Simulation summary

[LDA] NiGa₅ [I4/mcm] (remark: doubtful): N(E) within ~0.4 eV of E_F = 0.261 states/eV per atom
[GGA-PBEsol] Bi3Sb2Te2 [C2/m]: volume per atom = 33.9 Å³/atom
[SG4] ZrSe3 [P21/m], Ge substituting for Se (site 2 of 3), 1 in 24 (remark: doubtful: it includes the strain energy of another functional's geometry): substitution energy = 0.65 eV
[LDA] MgZn₂S₂Te [Imm2], Ca replacing Mg, 1 of 5 replaced (remark: doubtful: it includes the strain energy of another functional's geometry): substitution energy = -0.70 eV
[rVV10] CrGaSe₃ [Cmc2₁]: volume per atom = 23.1 Å³/atom [expt.: CrGaSe3 (Pnma): volume = 23.41 Å³/atom (diffraction)]
[r²SCAN+rVV10] BaOsFeO6 [P312], neutral Ar interstitial, 27-atom cell, from the pure elements (remark: doubtful: it includes the strain energy of another functional's geometry): E_form = 1.70 eV
[r²SCAN] TaNb₂W₄Mo [Pmmm], neutral Mo monovacancy, 32-atom supercell: N(E) within ~0.4 eV of E_F = 0.600 states/eV per atom
[r²SCAN] rock-salt indium monotelluride, Sb replacing In, doped with 3.7% antimony (remark: doubtful: the k-mesh, or the interpolation on it, may be too coarse): mean distance between the dopant and its 6 nearest neighbours = 3.102 angstrom, change in cell volume per atom = 0.827 %
[r²SCAN] CrPdP [P6̄2m], (101̄0) surface plane, film 10.9 angstroms in thickness: workfunction = 4.38 eV
[HSE12s] Cu₆BiO₈ [Fm3̄m], neutral O monovacancy, 30-atom supercell: N(E) within ~0.4 eV of E_F = 0.396 states/eV per atom
[GGA-PBEsol] CaMg₂Cu₄ [I4/mmm], neutral antisite Ca on the Mg sublattice, 28-atom supercell, elemental reference states: E_form = 0.72 eV
[HSE] ferberite (iron tungstate) [P2/c], (001) surface plane, film 9.8 angstroms in thickness: calculated band-gap energy = 2.19 eV
[BEEF-vdW] Pt₂SnSi₂ [P6₃/mmc], As replacing Sn, 1 of 8 replaced: N(E) within ~0.4 eV of E_F = 0.350 states/eV per atom
[r²SCAN] BaCu₈P₄ [P1̄]: cell parameter a = 3.841 angstrom, unit-cell edge length b = 7.422 angstrom, cell length c = 7.423 angstrom
[r²SCAN] CoCuSn₂ [P6̄m2]: bulk elastic modulus = 112 GPa
[r²SCAN+SOC] LaYAgAl [P4mm], Pb replacing Al, 1 of 8 replaced: N(E) within ~0.4 eV of E_F = 0.654 states/eV per atom
[BEEF-vdW] Ir₃Co [R3̄m], (112̄0) surface plane, film 4.0 angstroms in thickness: workfunction = 4.99 eV
[HSE] MnNi₅, slab cut parallel to the (101̄0) plane, film thickness ca. 7 Å, Miller–Bravais indices {11-20} in the underlying hexagonal lattice: N(E) within ~0.2 eV of E_F = 0.279 states/eV per atom, spin polarisation in the vicinity of the Fermi level = -23.93 %, highest spin magnetic moment among all atomic sites = 3.934 Bohr magnetons
[GGA-PBEsol] Hf₄O, slab cut parallel to the (010) plane, thickness ≈ 14 Å, Ti substituted for the outermost Hf: workfunction = 3.41 eV
[HSE] BSe (boron monoselenide), Si replacing B in a sheet, 1 of 32 replaced: calculated width of the largest electronic gap close to E_F = 2.948 eV, net spin magnetisation per cell = 1 Bohr magnetons, highest spin magnetic moment among all atomic sites = 0.059 Bohr magnetons
[EV93] RbK₂Br₃ [P3̄m1]: reciprocal of the direction-averaged inverse hole effective mass = 1.646 m_0
[r²SCAN] IrCo₂NiGa₄ [R3̄m], (101̄0) surface plane, film 4.7 angstroms in thickness: surface energy σ = 1.55 J/m2
[SG4] Y4ZnAl3 [P4/mmm], Hf substituting for Y (next to 4 Al and 4 Zn), 6.25% Hf: N(E) within ~0.4 eV of E_F = 0.580 states/eV per atom
[r²SCAN] Ga₂Al₃O₈ [C2/m], (100) surface plane, film 4.5 angstroms in thickness: surface energy σ = 1.25 J/m2
[r²SCAN] NaCl-type neptunium nitride, (001) surface plane, film 14.4 angstroms in thickness: N(E) within ~0.2 eV of E_F = 1.328 states/eV per atom, spin polarisation in the vicinity of the Fermi level = 61.64 %, highest spin magnetic moment among all atomic sites = 3.524 Bohr magnetons
[LDA] Ga₂AlBAs₄ [R3m], (112̄0) surface plane, film 7.7 angstroms in thickness (remark: doubtful: it includes the strain energy of another functional's geometry): surface energy σ = 0.71 J/m2
[HSE] Fr₂KNiF₆ [I4/mmm], neutral interstitial H atom, 30-atom supercell: calculated E_LUMO − E_HOMO = 1.601 eV, net spin magnetisation per cell = 4 Bohr magnetons, highest spin magnetic moment among all atomic sites = 1.785 Bohr magnetons
[r²SCAN+D3(BJ)] MgMoO₄ (magnesium molybdate) [C2/c], S replacing O (2-fold site), 1 of 24 replaced: cell parameter a = 6.296 angstrom, unit-cell edge length b = 13.00 angstrom, cell length c = 4.842 angstrom, avg. dopant–NN distance = 2.157 angstrom, change in cell volume per atom = 8.177 %
[OFR2] SrAsP2 [P-1]: volume per atom = 23.1 Å³/atom
[SG4] Mg₂C (dimagnesium carbide) [Fm3̄m]: calculated band-gap energy = 0.59 eV
[GGA-PBEsol] ScTa₂Al₄ [I4/mmm], W replacing Sc, 1 of 4 replaced: N(E) within ~0.4 eV of E_F = 0.458 states/eV per atom
[GGA-PBEsol] Mg₂GaIn₃O₈ [R3m]: ΔH_f = -2.01 eV/atom